1T-zirconium disulphide | TASK | calculated band gap 1.62 eV [measured: band gap 1.7 eV (1T)]
bismuth oxytelluride (I4/mmm), +3% strain applied along the [001] axis | HSE03 | calculated band gap 0.00 eV